With r²SCANh, we obtain for BaAs₂Te₂S₂ (space group P1̄, #2) a V/N of 32.4 Å^3/atom.
Calculations on GaPtTm (space group Pnma, #62) with r²SCAN (remark: 4f moments left out) yield a total magnetic moment per atom of 0.00 Bohr magnetons per atom.
Calculations on RuNbAs (space group P6₃mc, #186) with r²SCAN yield a formation enthalpy of -0.41 eV per atom.
Calculations on InZr₂C MAX phase with PBE yield a D_calc of 6.93 g/cm3, a signed distance to the hull of all other phases (positive above) of -127 meV/atom, a cohesive energy per atom of 6.37 eV per atom and an electronic DOS g(EF) of 0.27 per eV per atom. As measured, InZr2C (P63/mmc) has a density of 7.1 g/cm³.
With Boltzmann equation in PET-MAD (on a structure that the potential relaxed and DFT didn't), we obtain for marcasite FeS2 (space group Pnnm) (temperature: 300, grain: 50) a phonon mean free path at 50% cumulative lattice thermal conductivity at room temperature (BTE, machine-learning potential) of 51.6 nm and an average lattice thermal conductivity at room temperature for a grain size of 50 nm (BTE, machine-learning potential) of 23 W/m·K.
Calculations on AgYO₂ (space group R3̄m, #166) with G0W0 with spin-orbit coupling yield a theoretical energy band gap of 4.26 eV.
Calculations on zirconium cobalt trihydride (space group Cmcm, #63) with r²SCAN yield a total magnetic moment per atom of 0.00 Bohr magnetons per atom.
With G0W0 with spin-orbit coupling, we obtain for BiNaO₂ (space group C2/c, #15) a theoretical energy band gap of 2.43 eV.
With r²SCAN, we obtain for MgSr₂O₂F₂ (space group I4/mmm, #139) a formation enthalpy of -3.42 eV per atom.
With r²SCAN+rVV10, we obtain for In₃PS₂ (space group P3m1, #156) a total magnetic moment per atom of 0.00 Bohr magnetons per atom.
Calculations on Ac₂O₂Te (space group Amm2, #38) with r²SCAN+rVV10 yield a formation enthalpy of -3.25 eV per atom.
Calculations on magnesium antimonate (space group P3̄1m, #162) with r²SCAN yield a D_calc of 5.75 g/cm3, a signed distance to the hull of all other phases (positive above) of 72 meV/atom and a cohesive energy per atom of 4.53 eV per atom. When MgSb2O6 (bystromite, P42/mnm) is measured, the density is 5.7 g/cm³ (natural mineral).
With r²SCAN+rVV10, we obtain for Cs2OsO2F4 (space group I4/mmm) a maximum n⁷p²/(ρv) for Brillouin scattering of 193.5 10⁻⁹ m² s/kg, a dn_avg/dP of 25.80 10⁻³ per GPa, a largest stress-optical coefficient of 6.11 per TPa and a maximum M2 (longitudinal acoustic mode) of 20.7 10⁻¹⁵ s³/kg.
With r²SCAN with independent particles and HSE06's gap, where absorption reaches 1 per μm, we obtain for Al₃Cd₂O₆ (space group I4̄3m, #217) (remark: by direct transitions alone, 0.06 eV above the indirect gap) a photon energy at which the absorption coefficient reaches 1 μm⁻¹ of 4.14 eV.
With r²SCAN+D4, we obtain for Cu₄SI₂ (space group C2, #5) a D_calc of 5.88 g/cm3 and a signed distance to the hull of all other phases (positive above) of 49 meV/atom.
Calculations on SeBr₂Cl₂ (space group I4̄2m, #121) (gap: HSE06, wavelength: 589, thickness: 500) with r²SCAN with spin-orbit coupling, by independent particles and with the shift to HSE06's gap yield a difference in optical absorption threshold between polarizations including spin-orbit interaction of 0.04 eV, a linear absorption coefficient at a wavelength of 589 nm including spin-orbit effects of 0.00 per μm, an upper limit of solar power conversion efficiency (PCE) for a 500 nm film with SOC included of 2.2 %, a high-frequency dielectric constant in the independent-particle approximation with spin-orbit coupling of 5.38 and an Abbe number including spin–orbit coupling of 8.9.
Calculations on sodium niobium oxide (space group Pmc2₁, #26) with HSE06 yield a theoretical direct band gap of 3.83 eV. In experiments on NaNbO3 (Pmc21), the optical gap is 3.52 eV (at an unstated temperature, from a diffuse-reflectance Tauc plot, on a powder).
Calculations on Ga₂ScTlO₆ (space group Cm, #8) with r²SCAN yield an effective mass of electrons of 0.32 m0.
With HSE06+D3, we obtain for NOClF₄ (space group I4cm, #108) a formation enthalpy of -0.54 eV per atom.
Calculations on Cu₂LiBr₃ (space group Imm2, #44) with r²SCAN yield a formation enthalpy of -0.80 eV per atom.
Calculations on OsTaSb (space group F4̄3m, #216) (element: Sb) with PBEsol, harmonic yield a PBEsol frequency of the lowest zone-center optical mode (imaginary given as negative) of 161 cm⁻¹, a highest Γ-point phonon frequency without LO-TO splitting (PBEsol) of 201 cm⁻¹, a PBEsol-calculated frequency of the lowest-lying cell-doubling phonon (negative for an unstable mode) of 93 cm⁻¹, a most negative imaginary-mode wavenumber calculated with the PBEsol functional (0 if none) of 0 cm⁻¹, a maximum phonon frequency (PBEsol) of 244 cm⁻¹ and a mean vibrational frequency calculated with the PBEsol functional of 157 cm⁻¹.
With HSE06, we obtain for SnTiRa₂O₆ (space group P6₃mc, #186) a theoretical direct band gap of 4.48 eV.
Calculations on WMoS4 (space group P-6m2) with HSE06 yield a p-type Fermi surface complexity factor calculated with the HSE06 hybrid functional of 1, a valence-band DOS effective mass md* from HSE06 of 0.59 m0, a hole mass mh along the lowest-mass direction with the HSE06 hybrid functional of 0.51 m0, a mh* in the heaviest direction (HSE06) of 0.84 m0, a min[E_VB1(k) − E_VB2(k)] for the top two valence bands near the VBM (HSE06) of 0.73 eV and an assured valence-band Fermi surface complexity factor Nv*K* from HSE06 of 1.
Calculations on PbI2 (space group P21/c) with r²SCAN+rVV10 yield a total magnetic moment per atom of 0.00 Bohr magnetons per atom.